Simulation summary

[PET-OMat-S (machine-learned potential)] Mo3Ti3CN2 (P31m): bulk modulus = 216 GPa
[HSE] TaWIrPt5 (Amm2): bulk modulus = 311 GPa
[GGA-PBEsol] CmO2 (Fm-3m): bulk modulus = 190 GPa
[SevenNet-l3i5 (machine-learned potential)] CoLaMg2Ba (P4/mmm): bulk modulus = 33 GPa
[r²SCAN] CdCu4Ti (F-43m): bulk modulus = 143 GPa
[r²SCAN] In2YNaI6 (R3): bulk modulus = 13 GPa
[MACE-MPA-0 (machine-learned potential)] RuCaBa2S6 (I4/m): bulk modulus = 57 GPa
[PET-OMAD-S (machine-learned potential)] Be2Cd3Se5 (Imm2): bulk modulus = 59 GPa
[GGA-PBEsol] Mn3Se4 (Fd-3m) (remark: not the ground state): bulk modulus = 62 GPa
[r²SCAN+rVV10] PbS (I4/mmm): bulk modulus = 60 GPa [expt.: PbS (Fm-3m): bulk modulus 52.9 GPa]
[rev-vdW-DF2] BiSF (P3m1): bulk modulus = 39 GPa
[MACE-MPA-0 (machine-learned potential)] ordered Mg0.5Hg0.5PbAs2 (I-4): bulk modulus = 44 GPa
[GGA-PBEsol] ZnMn (P4/mmm), on the lattice of MnAl: bulk modulus = 117 GPa
[MACE-MPA-0 (machine-learned potential)] Sc5SeO4 (R-3m): bulk modulus = 169 GPa
[GGA-PBEsol] Mn2FeIr2CoAl2 (P-4m2): bulk modulus = 229 GPa
[PET-OMAD-S (machine-learned potential)] Nb3HfCN2 (Imm2): bulk modulus = 243 GPa
[CHGNet 0.3.0 (machine-learned potential)] CrRbTe2O8 (P-3): bulk modulus = 21 GPa
[SevenNet-l3i5 (machine-learned potential)] ordered BaHf0.75Ti0.25O3 (Amm2): bulk modulus = 145 GPa
[PET-OMat-S (machine-learned potential)] Cu3AgRh2 (P4/mmm): bulk modulus = 152 GPa
[rVV10] C6H11NO5 (P1): bulk modulus = 25 GPa
[MACE-MPA-0 (machine-learned potential)] Mn4YBaP4 (P4/mmm), at 3 GPa: bulk modulus = 111 GPa
[PET-OMat-S (machine-learned potential)] Hg2Cd5S7 (R3m): bulk modulus = 52 GPa
[SevenNet-l3i5 (machine-learned potential)] CuZrMg2 (Cmcm): bulk modulus = 67 GPa
[MACE-MPA-0 (machine-learned potential)] NiCo4Rh (P3m1): bulk modulus = 203 GPa